How well do first-principles methods describe perovskite CaSnO3?

Shear modulus
- calculated, vdW-DF3-opt2: 80.7 GPa
- calculated, PBE0: 90.6 GPa
- calculated, BEEF-vdW: 77.3 GPa
- calculated, LDA: 85.8 GPa
- calculated, r2SCAN+D4: 90 GPa
- calculated, r2SCAN+D3: 90.4 GPa
- calculated, optB86b-vdW: 80.6 GPa
- calculated, rev-vdW-DF2: 80.2 GPa
- calculated, PBEsol: 81.5 GPa
- calculated, HSE06: 90.3 GPa
- calculated, PBE: 77.3 GPa
- calculated, rVV10: 76 GPa
- calculated, r2SCAN: 89 GPa
- calculated, SCAN: 89.9 GPa
- measured: 89.3 GPa (powder, ultrasonic interferometry)
- measured: 88 GPa (powder, ultrasonic interferometry)

Transverse speed of sound
- calculated, r2SCAN: 4 km/s
- measured: 4.02 km/s (orthorhombic, polycrystal)
- measured: 3.87 km/s (perovskite structure, polycrystal)

Volume
- calculated, PBE0: 12.32 Å³/atom
- calculated, PBE: 12.8 Å³/atom
- calculated, rev-vdW-DF2: 12.54 Å³/atom
- calculated, LDA: 11.97 Å³/atom
- calculated, r2SCAN+D3(BJ): 12.25 Å³/atom
- calculated, RPBE: 13.18 Å³/atom
- calculated, HSE06: 12.33 Å³/atom
- calculated, r2SCANh: 12.26 Å³/atom
- calculated, BLYP: 13.18 Å³/atom
- calculated, PBEsol: 12.35 Å³/atom
- calculated, LAK: 12.65 Å³/atom
- calculated, vdW-DF3-opt2: 12.48 Å³/atom
- calculated, HSEsol: 12.04 Å³/atom
- calculated, r2SCAN+D4: 12.29 Å³/atom
- measured: 12.42 Å³/atom (diffraction)